At the MACE-MPA-0 (machine-learned potential) level, K₂HgSnBr₆ (space group P4/mmm, #123) (remark: without LO-TO splitting) shows a maximum zone-center phonon frequency (no LO-TO splitting) of 132 cm-1. According to PBE0@PBE, CaAl2ZrO6 (space group P4/mmm) (on the lattice of PbAl2ZrO6) has a theoretical bandgap of 4.34 eV. According to HSE06@PBE, LaYAl2O6 (space group R32) (+0.5% biaxial strain in the (0001) plane) has a theoretical bandgap of 6.68 eV. At the DFT-PBE level, Li₄MoO₄ (space group I4/m, #87) (remark: doubtful: the k-mesh, or the interpolation on it, may be too coarse) shows a magnetization M of 0.07 μB/atom. According to DFT-PBE, CoNiAl₂ (space group Pmm2, #25) (uniaxial strain ε = -0.5% along [001]) has a density of states N(E) averaged over approximately E_F ± 0.2 eV of 0.611 states/eV per atom, a Fermi-surface average of v_F of 3.166 10⁵ m/s, a strain energy per atom of 0.161 meV per atom and a uniaxial stress σ (positive in tension) of -0.942 GPa. At the DFT-PBEsol level, GeSc2Te4 (space group I-4m2) shows an atomic volume of 27.8 A^3/atom. At the PBE0@PBE level, Al2InGaO6 (space group P-3m1) shows a theoretical smallest direct gap of 5.427 eV. According to DFT-PBE, Li₂Mn₃VO₈ (space group C2/m, #12) has a magnetization M of 0.37 μB/atom. At the DFT (LDA) level, TaW3 (space group Cmmm) shows an atomic volume of 15.7 A^3/atom. At the DFT-PBEsol level, wurtzite cadmium telluride (space group P6₃mc, #186) (-2% biaxial strain parallel to (112̄0)) shows an atomic volume of 33.6 A^3/atom. In experiments on unstrained CdTe (F-43m), the volume is 34.01 Å³/atom (diffraction). According to DFT-r2SCAN, ordered Mg₀.₅Cd₀.₅Ag (space group Fm3̄m, #225) has an elastic constant C44 of 55.28 GPa and a Hill-averaged Poisson ratio of 0.361. At the DFT-PBE level, ordered Hf₀.₅Zr₀.₅O₂ (space group Pmmn, #59) (-0.8% biaxial strain parallel to (001)) shows a m_h* (harmonic average over directions) of 1.248 mₑ, a strain energy per atom of 2.742 meV per atom and an average in-plane normal stress (+ tensile, − compressive) of -4.497 GPa. According to SevenNet-l3i5 (machine-learned potential), Mg₂Zn₂S₃Se (space group P3m1, #156) has an elastic constant C44 of 17.35 GPa, a Hill-averaged Poisson ratio of 0.342, an aggregate compressional wave velocity V_P of 5.106 km/s, a speed of sound (shear waves, polycrystal) of 2.505 km/s and a Debye temperature from elastic constants of 296.3 K. According to DFT (LDA), Be₁₂V (space group I4/mmm, #139) has a magnetization M of 0.00 μB/atom. At the DFT-PBE level, HfTaN₂ (space group P6̄m2, #187) shows a ΔH_f of -1.38 eV/atom. According to rVV10, AlBP₂ (space group P6̄m2, #187) (remark: doubtful: the gap is so narrow that the bands may be inverted) has a m_h* (harmonic average over directions) of 0.714 mₑ.